Calculations on 14H-SiC (P3m1) with r2SCAN meta-GGA (remark: without LO-TO splitting) yield a highest-frequency Γ mode without LO–TO splitting of 970 cm-1. Experimentally, SiC (3-layer polytype, F-43m) has a highest zone-centre phonon of 795 cm⁻¹ (Raman).
With r2SCAN meta-GGA, we obtain for rhombohedral CaSc<sub>2</sub>TiO<sub>6</sub> (R3) a frequency of the strongest IR mode of 416 cm-1, an integrated intensity of the strongest infrared absorption band of 3332 km/mol, an infrared intensity sum of 12195 km/mol and a maximum polar-mode LO frequency ω<sub>LO</sub> of 736 cm-1.